First-principles data

| compound | symmetry | case | method | remark | result | observed |
|---|---|---|---|---|---|---|
| triclinic Al<sub>3</sub>Sr<sub>3</sub>N<sub>5</sub> | P-1, #2 | temperature: 300 | Boltzmann equation in PBEsol | - | average lattice thermal conductivity at 300 K from the Boltzmann transport equation (PBEsol) 4.71 W/mK; smallest eigenvalue of κ<sub>lat</sub> (PBEsol, phonon BTE, T = 300 K) 4.15 W/mK; lattice thermal conductivity anisotropy κ<sub>max</sub>/κ<sub>min</sub> at 300 K (PBEsol, BTE) 1.36; phonon ⟨Γ/ω⟩ at 300 K (PBEsol, BTE) 1.50 %; ratio of off-diagonal to total phonon thermal conductivity at 300 K in a PBEsol BTE calculation 8.00 % | - |
| tetragonal HfMgN<sub>2</sub> | I4<sub>1</sub>/amd, #141 | temperature: 300 | Boltzmann equation in PBEsol | - | average lattice thermal conductivity at 300 K from the Boltzmann transport equation (PBEsol) 15.48 W/mK; phonon ⟨Γ/ω⟩ at 300 K (PBEsol, BTE) 1.60 %; ratio of off-diagonal to total phonon thermal conductivity at 300 K in a PBEsol BTE calculation 1.93 % | - |
| HgBeTe2 | I-42d | temperature: 300 | Boltzmann equation in PBEsol | - | average lattice thermal conductivity at 300 K from the Boltzmann transport equation (PBEsol) 2.22 W/mK; smallest eigenvalue of κ<sub>lat</sub> (PBEsol, phonon BTE, T = 300 K) 2.02 W/mK; lattice thermal conductivity anisotropy κ<sub>max</sub>/κ<sub>min</sub> at 300 K (PBEsol, BTE) 1.15; phonon ⟨Γ/ω⟩ at 300 K (PBEsol, BTE) 1.82 %; ratio of off-diagonal to total phonon thermal conductivity at 300 K in a PBEsol BTE calculation 3.55 % | - |
| tetragonal ordered ZnSe<sub>0.5</sub>S<sub>0.5</sub> | P-4m2, #115 | temperature: 300 | Boltzmann equation in PBEsol | - | average lattice thermal conductivity at 300 K from the Boltzmann transport equation (PBEsol) 18.93 W/mK; smallest eigenvalue of κ<sub>lat</sub> (PBEsol, phonon BTE, T = 300 K) 17.77 W/mK; lattice thermal conductivity anisotropy κ<sub>max</sub>/κ<sub>min</sub> at 300 K (PBEsol, BTE) 1.10; phonon ⟨Γ/ω⟩ at 300 K (PBEsol, BTE) 1.38 %; ratio of off-diagonal to total phonon thermal conductivity at 300 K in a PBEsol BTE calculation 0.37 % | - |
| alpha-Si3N4 | P31c | temperature: 300, grain: 20 | Boltzmann equation in PBEsol | - | average lattice thermal conductivity at 300 K from the Boltzmann transport equation (PBEsol) 119.79 W/mK; smallest eigenvalue of κ<sub>lat</sub> (PBEsol, phonon BTE, T = 300 K) 108.34 W/mK; lattice thermal conductivity anisotropy κ<sub>max</sub>/κ<sub>min</sub> at 300 K (PBEsol, BTE) 1.32; phonon ⟨Γ/ω⟩ at 300 K (PBEsol, BTE) 0.21 %; ratio of off-diagonal to total phonon thermal conductivity at 300 K in a PBEsol BTE calculation 0.43 %; PBEsol mean LTC in 20 nm grains at 300 K from Boltzmann transport theory 11.76 W/mK | thermal conductivity 59 W/(m K) (300 K) |
| orthorhombic CuSmLaBaO<sub>5</sub> | Cmmm, #65 | temperature: 300 | Boltzmann equation in PBEsol | without scattering by spins | average lattice thermal conductivity at 300 K from the Boltzmann transport equation (PBEsol) 2.81 W/mK; smallest eigenvalue of κ<sub>lat</sub> (PBEsol, phonon BTE, T = 300 K) 2.55 W/mK; lattice thermal conductivity anisotropy κ<sub>max</sub>/κ<sub>min</sub> at 300 K (PBEsol, BTE) 1.23 | - |
| rhombohedral WLaN<sub>3</sub> | - | temperature: 300 | Boltzmann equation in PBEsol | - | average lattice thermal conductivity at 300 K from the Boltzmann transport equation (PBEsol) 6.39 W/mK; smallest eigenvalue of κ<sub>lat</sub> (PBEsol, phonon BTE, T = 300 K) 6.30 W/mK; lattice thermal conductivity anisotropy κ<sub>max</sub>/κ<sub>min</sub> at 300 K (PBEsol, BTE) 1.02; phonon ⟨Γ/ω⟩ at 300 K (PBEsol, BTE) 2.12 %; ratio of off-diagonal to total phonon thermal conductivity at 300 K in a PBEsol BTE calculation 7.44 % | - |